DFT results

LaIrZn intermetallic (P6̄m2, hexagonal) by HSE (remark: without LO-TO splitting) → maximum zone-center phonon frequency (no LO-TO splitting) 212 cm^-1
delafossite copper gallium oxide, -0.5% (101̄0) biaxial strain by GGA-PBEsol (remark: without LO-TO splitting) → maximum zone-center phonon frequency (no LO-TO splitting) 716 cm^-1 [measured: unstrained CuGaO2 (rhombohedral delafossite, R-3m): highest zone-centre phonon = 729 cm⁻¹ (Raman spectroscopy)]
sodium aluminum telluride NaAlTe₂ (P3̄m1, trigonal) by BEEF-vdW (remark: without LO-TO splitting) → maximum zone-center phonon frequency (no LO-TO splitting) 307 cm^-1
Y2Sc2Se3S (Pm), -2% biaxial strain in the (001) plane by PET-OMat-S (machine-learned potential) (remark: without LO-TO splitting) → maximum zone-center phonon frequency (no LO-TO splitting) 321 cm^-1
ZnFeSe2 (P-4m2) by rVV10 (remark: not the ground state; without LO-TO splitting) → maximum zone-center phonon frequency (no LO-TO splitting) 227 cm^-1
Ga₂B₄N₃P₃ (C222, orthorhombic) by r²SCAN (remark: without LO-TO splitting) → maximum zone-center phonon frequency (no LO-TO splitting) 879 cm^-1
gamma-gallium selenide, uniaxial [112̄0] strain of +1.6% by BEEF-vdW (remark: doubtful: the differences between the cells may be largely numerical noise or rounding; without LO-TO splitting) → maximum zone-center phonon frequency (no LO-TO splitting) 287 cm^-1 [measured: unstrained GaSe (γ, R3m): highest zone-centre phonon = 307.4 cm⁻¹ (single crystal, 298 K, A1 mode, Raman scattering)]
Ta3Au (Pm-3n), on the lattice of Hf3Au by HSE (remark: without LO-TO splitting) → maximum zone-center phonon frequency (no LO-TO splitting) 202 cm^-1